CoCuF4 (P-421m), 2 + 2 superlattice / r²SCAN / D(E) averaged from about 0.4 eV below to about 0.4 eV above E_F: 0.366 states/eV per atom / spin polarisation of the electronic states near the Fermi level: -99.57 % / maximum spin magnetic moment on a single atom: 2.857 μB
monoclinic ScGaGeTe (P2/m, #10), 1 + 1 superlattice / DFT-LDA / D(E) averaged from about 0.4 eV below to about 0.4 eV above E_F: 0.455 states/eV per atom
Zr2B (R-3m) / MACE-MPA-0 (machine-learned potential) / E_form: -0.5 eV atom⁻¹
hexagonal SrNiCuSi (P63mc, #186) / GGA-PBEsol / computed E_gap: 0.0 eV
1T-tantalum disulphide / MN15-L / computed E_gap: 0.0 eV
MoWFe2Pt4 (P4/mmm), 1 + 1 superlattice / HISS / D(E) averaged from about 0.4 eV below to about 0.4 eV above E_F: 0.309 states/eV per atom / spin polarisation of the electronic states near the Fermi level: -9.83 % / maximum spin magnetic moment on a single atom: 3.432 μB
MoPt2 (I4/mmm) / SevenNet-l3i5 (machine-learned potential) (remark: doubtful: it relaxed to a cell whose proportions differ from the given one's by over 8%) / volume per atom: 16 Å3/atom; vs experiment: MoPt2 (Immm): volume = 14.77 Å³/atom (diffraction)
GeSb2Se4, sheet / rev-vdW-DF2 / E_form: -0.2 eV atom⁻¹
MoWN2 (P-6m2), 1 + 1 superlattice / r²SCAN / ρ_calc: 12.52 g/cc / mean nearest-neighbor separation: 2.174 angstrom / lattice parameter along the a axis: 2.864 angstrom / c-axis lattice parameter: 5.749 angstrom / mean bond length at the W site for 6-fold coordination: 2.157 angstrom / mean bond length at the Mo site for 6-fold coordination: 2.226 angstrom
tetragonal Fe2ZnSi (P4/mmm, #123) / GGA-PBEsol / net magnetization: 0.3 μB/atom
Y3PTe2 (P-3m1) / r²SCAN / E_form: -1.7 eV atom⁻¹
orthorhombic ZrSe (Cmcm, #63) / r²SCAN / E_form: -1.5 eV atom⁻¹
orthorhombic LiMgIr4Sn4 (Pmm2, #25), 1 + 1 superlattice / HSE / computed E_gap: 0.0 eV
rhombohedral Cr3Mo3Ge2 (R-3, #148), 2 + 2 superlattice / SevenNet-0 (machine-learned potential) / volume per atom: 14 Å3/atom
monoclinic Sc2Fe2CoAl (C2/m, #12) / rMS-RPBEl / net magnetization: 0.6 μB/atom
tetragonal WMoRuRh (P4/mmm, #123), 2 + 2 superlattice / DFT-LDA (remark: doubtful: it includes the strain energy of another functional's geometry) / E_form: -0.1 eV atom⁻¹